DFT results

trigonal calcium rhenium oxide (CaRe₂O₈) (P3̄m1), without spin polarization
functional: DFT (r2SCAN)
atomic volume: 19 Å³/atom

triclinic NbSeS₂ (P1̄)
functional: r²SCAN+rVV10
hole effective mass in the heaviest direction: 5.80 m_0
splitting between the top two valence bands at the VBM: 0.80 eV
smallest vertical gap to the next band up among states near the conduction band edge: 0.06 eV
minimum VB1–VB2 splitting over states near the VBM: 0.35 eV
energy separation between the CBM and the opposite-spin conduction band edge: 0.00 eV
energy separation between the VBM and the opposite-spin valence band edge: 0.00 eV

tetragonal YCaB₄C₄ (P4/m)
functional: DFT (PBEsol)
magnetic moment per atom: 0.0 Bohr magnetons per atom

trigonal ordered Cd₀.₅Zn₀.₅Se (P3m1), start: r²SCAN
functional: derived from G0W0@r²SCAN
distance of the one-shot GW band gap from 1.7 eV: 0.19 eV

tetragonal TaYBa₂O₆
functional: HSE06 with spin-orbit coupling
computed electronic band gap: 5.0 eV
measured: TaYBa2O6 (Fm-3m): band gap 4.6 eV (powder, diffuse reflectance)

GaAl3O6 (R3)
functional: DD-r²SCANH with spin-orbit coupling
E_g^dir − E_g (DD-r2SCANH): 0.06 eV

tetragonal magnesium zirconium ruthenium hydride (MgZr₂RuH₄) (P4/mmm)
functional: DFT (PBEsol)
heat of formation: -0.5 eV/atom

rhombohedral potassium bismuth scandium oxide (KBi₂ScO₆) (R3)
functional: DFT (r2SCAN)
atomic volume: 14 Å³/atom

rhombohedral strontium calcium tin oxide (SrCaSn₂O₆) (R3)
functional: DFT (r2SCAN)
r2SCAN-calculated ε_inf: 3.56

monoclinic InCsSbBr₇ (Cm)
functional: r²SCAN+rVV10
magnetic moment per atom: 0.0 Bohr magnetons per atom

rhombohedral Ta-V-Os compound Ta₂V₃Os (R3̄m)
functional: DFT (r2SCAN)
atomic volume: 15 Å³/atom

tetragonal cobalt nickel silicide (CoNiSi₄) (P4/mmm)
functional: DFT (PBEsol)
electron-phonon resistivity at 300 K: 7 micro-ohm cm

tetragonal Na-Bi compound NaBi (P4/mmm)
functional: r²SCAN+rVV10
D_calc: 6.95 g cm⁻³
atomisation energy per atom: 2.23 eV/atom
DOS at E_F: 0.324 per eV per atom
measured: density 6.65 g/cm³ (X-ray)

CsHfO(AsO4) (Pna21)
functional: DFT (r2SCAN)
remark: without LO-TO splitting
maximum zone-center phonon frequency (no LO-TO splitting): 924 1/cm

Tl2SrI4 (I4/mmm)
functional: r²SCAN+rVV10
ε_s: 16

orthorhombic Cu-Be compound CuBe (Cmcm)
functional: DFT (PBEsol)
ω_log: 27.9 meV
λ × mean-squared phonon energy: 471 meV²

tetragonal rubidium zinc arsenide (RbZn₄As₃) (P4/mmm)
functional: DFT (r2SCAN)
D_calc: 5.29 g cm⁻³
energy above the convex hull of competing phases: -23 meV/atom
atomisation energy per atom: 2.30 eV/atom

tetragonal scandium hafnium zirconium nitride (Sc₂HfZrN₄) (P4/mmm)
functional: DFT (PBEsol)
D_calc: 7.62 g cm⁻³
DOS at E_F: 0.21 per eV per atom

trigonal hafnium titanium tin boride (Hf₃TiSn₂B₄) (P3m1)
functional: DFT (r2SCAN)
lowest principal value of ρ_e-ph at 300 K from the r2SCAN functional: 7.99 micro-ohm cm
resistivity anisotropy ρ_max/ρ_min (r2SCAN): 1.82
electrical resistivity due to phonon scattering at 77 K, calculated with Ziman's formula and the r2SCAN functional: 1.20 micro-ohm cm
phonon-limited (1/ρ)(dρ/dT) at T = 300 K from r2SCAN: 0.406 % per K
Drude momentum relaxation time at T = 300 K calculated with r²SCAN: 22.2 fs
unscreened plasma frequency ω_p from the r²SCAN functional: 4.84 eV

cubic Ba-Ca-Pd compound BaCa₃Pd (Pm3̄m)
functional: DFT (r2SCAN)
maximum local moment m_max: 0.16 Bohr magnetons
saturation magnetisation μ_0M_s: 0.03 T
magnitude of the spin polarisation P at the Fermi energy: 47 %
energy of the lowest non-ferromagnetic order relative to the ferromagnetic state: 52 meV per magnetic atom

monoclinic SnPb₂IF₅ (Cm)
functional: DFT (r2SCAN)
heat of formation: -2.2 eV/atom

tetragonal hafnium copper phosphide (Hf₄CuP) (P4/mcc)
functional: r²SCAN+rVV10
width of the energy window where the principal components of Re ε differ in sign: 0.00 eV
CIELAB chroma C*_ab: 2
lightness L*: 79
redness (a*): -1
yellowness (b*): 2
smallest principal value of ħω_p: 2.83 eV

orthorhombic strontium calcium niobium oxide (SrCaNb₂O₆) (Pmn2₁)
functional: r²SCAN, from the optical spectrum
intraband plasma energy ħω_p: 4.23 eV

rhombohedral Cs-Pt-Pb compound Cs₆PtPb₈ (R3̄)
functional: r²SCAN+rVV10
current spin polarization P (majority minus minority): 0.0 %
RMS Fermi velocity v_F,rms: 2.69 10⁵ m/s
smallest principal value of the plasma frequency tensor: 0.55 eV
ρλ product: 50.2 10⁻¹⁶ Ω m²
ρλ along the best axis: 18.4 10⁻¹⁶ Ω m²
worst-axis ρλ product: 370.5 10⁻¹⁶ Ω m²

beta-CdAg₂I₄ (I4̄2m)
functional: DD-r²SCANH with spin-orbit coupling
E_g^dir − E_g (DD-r2SCANH): 0.00 eV

orthorhombic barium gallium hydride (BaGaH₅) (Pmn2₁)
functional: hybrid DFT (HSE06)
computed electronic band gap: 4.2 eV

rhombohedral ZnCaPF (R3̄m), temperature: 300
functional: Boltzmann equation in PET-MAD, on a structure that the potential relaxed and DFT didn't
coherence (tunnelling) conductivity normalised to total κ_L at 300 K (BTE, MLIP force constants): 5 %
fraction of the scattering of heat-carrying phonons arising from four-phonon (4ph) processes at 300 K in a Boltzmann transport calculation with a machine learning interatomic potential (MLIP): 7 %
κ-weighted median phonon MFP (MLIP, BTE, 300 K): 25.0 nm

monoclinic NO₂BrF₆ (C2/m)
functional: r²SCAN+D4
ε_s: 6

rhombohedral barium nitride (Ba₂N) (R3̄m)
functional: DFT (r2SCAN)
planar-surface α_s: 73 %
T_vis (daylight, 200 nm thick film): 1 %

orthorhombic TiLaO₃F (Pnma)
functional: DFT (r2SCAN)
heat of formation: -3.8 eV/atom

monoclinic YSbP₄ (P2₁/m)
functional: DFT (r2SCAN)
heat of formation: -0.5 eV/atom

tetragonal barium magnesium germanide (BaMg₂Ge₂) (I4/mmm)
functional: DFT (r2SCAN)
D_calc: 4.45 g cm⁻³
energy above the convex hull of competing phases: -13 meV/atom
atomisation energy per atom: 3.20 eV/atom
DOS at E_F: 0.18 per eV per atom